- CaRuCoSi2 (I-4m2): HSE06 DOS within ~0.2 eV of EF 0.401 states/eV per atom
- 2H-WS₂, nanosheet, layer count 4: r²SCAN+rVV10 computed band gap 1.3 eV; vs experiment: WS2 (single layer 1H, P63/mmc): band gap = 2.4 eV (monolayer, film)